Simulation summary

r²SCAN0 gives GeIn2S4 (C2/m, monoclinic) a computed energy band gap of 1.92 eV.

HSE predicts that BaMg2LaFe (P4/mmm, tetragonal) (-1% biaxial strain in the (001) plane) has a computed energy band gap of 0.00 eV.

HSE predicts that ordered Ag2HfSe2.5S0.5 (Pm, monoclinic) has a computed energy band gap of 1.55 eV.

HSE predicts that YAg2Si2 (I4/mmm) has a computed energy band gap of 0.00 eV.

HSE gives K2BiRuO6 (Fm-3m, cubic) (on the lattice of K2NbRuO6) a computed energy band gap of 0.00 eV.

evGW0@r²SCAN gives BaPbSnO4 (Cmc2_1, orthorhombic) a computed energy band gap of 4.08 eV.

BEEF-vdW predicts that Fe5Pb (P-3m1) has a computed energy band gap of 0.00 eV.

GGA-PBEsol predicts that tetragonal WO3 (P4/ncc, tetragonal) (-0.75% uniaxial strain along [001]) has a computed energy band gap of 0.91 eV. When WO3 (P21/c) is measured, the band gap is 2.8 eV (n-type).

rSCAN predicts that CaSc2HfO6 (P-6m2, hexagonal) has a computed energy band gap of 0.00 eV.

HSE gives LaPt2Ge2 (I4/mmm, tetragonal) (on the lattice of UPt2Ge2) a computed energy band gap of 0.00 eV. Experimentally, unstrained LaPt2Ge2 (P21/c) has a band gap of 0 eV (a metal, no gap).

GGA-PBEsol predicts that Zr2CuAs2 (P6_3/mmc, hexagonal) has a computed energy band gap of 0.00 eV.

HSE predicts that Ca6SnSiNF (F-43m, cubic) has a computed energy band gap of 0.65 eV.

HSE gives Mg2Fe3Al (R-3m, rhombohedral) a computed energy band gap of 0.00 eV.

PBE0 predicts that Pb2Y2ZnW2O12 (R-3) has a computed energy band gap of 4.52 eV.

TM gives TaS2 (R-3m, rhombohedral) a computed energy band gap of 0.00 eV.

PBEsol+D3 gives AgCdGaTe2Se (Cc, monoclinic) (remark: doubtful: the gap is so narrow that the bands may be crossed or inverted) a computed energy band gap of 0.08 eV.

OFR2 predicts that MnCuZn6 (P4/mmm, tetragonal) (+1% biaxial strain in the (001) plane) has a computed energy band gap of 0.00 eV.

LDA gives Cs2PtBi2 (Cmcm, orthorhombic) (on the lattice of Cs2PtSb2) a computed energy band gap of 0.35 eV.

HSE predicts that Pd2BiTe (P-6m2, hexagonal) (+2.4% uniaxial strain along [1-100], other dimensions held) has a computed energy band gap of 0.00 eV.

GGA-PBEsol gives MnCN2 (P6_3/mmc, hexagonal) (remark: not the ground state) a computed energy band gap of 0.00 eV. When MnCN2 (R-3m) is measured, the band gap is 3.4 eV (powder, 295 K, N K-edge X-ray emission and absorption).

r²SCAN gives FeAl (Pm-3m) (+1.6% biaxial strain in the (111) plane, other dimensions held) a computed energy band gap of 0.00 eV. Measurements on unstrained FeAl (Pm-3m) find a band gap of 0 eV (metallic, no gap).

HSE gives Hf3Ta4TiSi4 (Amm2) a computed energy band gap of 0.00 eV.

SOGGA predicts that Co10NiPtAl4 (Imm2, orthorhombic) (-3% uniaxial strain along [100]) has a computed energy band gap of 0.00 eV.

GGA-PBEsol predicts that Ti6NbAl5 (Cmmm, orthorhombic) has a computed energy band gap of 0.00 eV.